Calculated properties

When B20 cobalt monosilicide in P2_13, no. 198 (-3% uniaxial strain parallel to [001]) is calculated with B3LYP (remark: doubtful: the step to a band edge, which was taken from another method's bands, may not hold here), the computed direct gap Eg,dir is 0.651 eV.

When MgZnO2 in R-3m, no. 166 (-3% uniaxial strain parallel to [0001]) is calculated with HSE06@PBE, the computed direct gap Eg,dir is 4.914 eV. As measured, MgZnO2 (alloy, P63mc) has a band gap of 4.5 eV (film).

When In4S5Se in C2, no. 5 (1 GPa) is calculated with HSE06@PBE (remark: doubtful: the step to a band edge, which was taken from another method's bands, may not hold here), the computed direct gap Eg,dir is 0.982 eV.

When lead scandium niobate in Amm2, no. 38 (+0.5% uniaxial strain parallel to [100]) is calculated with BLYP, the computed direct gap Eg,dir is 2.741 eV. Measurements on unstrained Pb2ScNbO6 (alloy, Pm-3m) find a band gap of 3.2 eV (optical absorption edge).